[DFT (PBE)] yttrium sesquioxide (Y2O3) [#167]: calculated smallest direct gap = 4.666 eV [experiment: Y2O3 (Ia-3): band gap 5.6 eV (approximate value)]
[DFT-LDA] diindium trioxide (In2O3) [#12], (100)-oriented surface, 6.4 Å thick film: calculated smallest direct gap = 0.897 eV [experiment: bulk In2O3 (cubic, Ia-3): band gap 2.8 eV (direct)]
[DFT (PBEsol)] wurtzite cadmium(II) selenide [#186], (10-10)-oriented surface, 15.2 Å thick film: calculated smallest direct gap = 0.928 eV [experiment: bulk CdSe (α, P63mc): band gap 1.74 eV (298 K)]
[HSE06@PBE] P-aurous bromide, ultrathin sheet, 1 ML: calculated smallest direct gap = 2.877 eV
[PBE0@PBE] lead monoselenide (PbSe) [#63]: calculated smallest direct gap = 1.731 eV [experiment: PbSe (rocksalt, Fm-3m): smallest direct gap 0.29 eV (300 K)]
[DFT (PBEsol)] InGaPSb [#156], (11-20)-oriented surface, 4.2 Å thick film: calculated smallest direct gap = 1.605 eV
[HSE06 hybrid DFT] disilicon dinitride oxide (Si2N2O) [#36], (010)-oriented surface, 11.1 Å thick film: calculated smallest direct gap = 4.645 eV
[PBE0@PBE] SiGeO4 [#65], (100)-oriented surface, 9.2 Å thick film: calculated smallest direct gap = 4.851 eV
[DFT (PBEsol)] bismuth oxyselenide (Bi2O2Se) [#139]: calculated smallest direct gap = 1.458 eV
[HSE06@PBE] rutile germanium(IV) oxide [#136], (110)-oriented surface, 12.5 Å thick film: calculated smallest direct gap = 3.249 eV [experiment: bulk GeO2 (rutile, P42/mnm): band gap 4.68 eV (10 K, optical absorption)]
[HSE06@PBE] AlBN2 [#8], (010)-oriented surface, 6.7 Å thick film: calculated smallest direct gap = 3.357 eV
[HSE06@PBE] MgHfN2 [#122], (110)-oriented surface, 8.6 Å thick film: calculated smallest direct gap = 2.421 eV
[HSE06@PBE] Mo2S3Se [Pm], sheet, 1 layer: calculated smallest direct gap = 2.260 eV
[HSE06@PBE] aluminium monoselenide (AlSe) [#12], ultrathin sheet, 5L: calculated smallest direct gap = 2.869 eV
[DFT-LDA] In2SiS [#160], (11-20)-oriented surface, 4.3 Å thick film: calculated smallest direct gap = 1.566 eV
[PBE+D3(BJ)] Sn3Se5S [R3], sheet, 1 layer: calculated smallest direct gap = 1.223 eV [experiment: bulk Sn3Se5S (alloy, P-3m1): optical gap 1.41 eV (300 K, piezoreflectance)]
[DFT-LDA] RbInTe2 [#140]: calculated smallest direct gap = 1.259 eV
[DFT (PBE)] SrCO3 [Pnma], (110) surface, 11.2 Å film: calculated smallest direct gap = 3.483 eV
[HSE06@PBE] caesium hexachlorogermanate (Cs2GeCl6) [#225], (111)-oriented surface, 17.1 Å thick film: calculated smallest direct gap = 3.488 eV
[PBE0@PBE] GeSi2N4 [#11], (010)-oriented surface, 4.4 Å thick film: calculated smallest direct gap = 2.788 eV
[PBE+D3(BJ)] Mg2Hg2S3Se [R3m], (11-20) surface, 4.2 Å film: calculated smallest direct gap = 2.428 eV
[HSEsol] 4H-Ge [P63/mmc], (0001) surface, 20.0 Å film, hydrogen-capped: calculated smallest direct gap = 0.758 eV
[HSE06@PBE] ZrHfO4 [#11], (010)-oriented surface, 5.2 Å thick film: calculated smallest direct gap = 4.736 eV
[PBE+D3(BJ)] Bi3AsSe6 [#8], ultrathin sheet, 2L: calculated smallest direct gap = 0.484 eV
[HSE06@PBE] Sb2STe2 [#160]: calculated smallest direct gap = 0.643 eV
[HSE06 hybrid DFT] Hf2ZrS2Se4 [#8], ultrathin sheet, 1 ML: calculated smallest direct gap = 2.278 eV
[HSE06@PBE] Al2AsSb [#156], (11-20)-oriented surface, 4.2 Å thick film: calculated smallest direct gap = 2.416 eV
[PBE+U] Mg2Zn3Te5 [#160], (010)-oriented surface, 4.4 Å thick film: calculated smallest direct gap = 2.757 eV
[HSE06@PBE] SnSiO4 [#113], (100)-oriented surface, 4.4 Å thick film: calculated smallest direct gap = 4.610 eV
[r2SCAN meta-GGA] PbSbAsO6 [P312], (11-20) surface, 5.2 Å film: calculated smallest direct gap = 3.365 eV
[HSE06@PBE] Cd3Se2S [#36], (010)-oriented surface, 11.0 Å thick film: calculated smallest direct gap = 2.042 eV
[DFT (PBEsol)] Cd3Zn2S5 [#8]: calculated smallest direct gap = 1.167 eV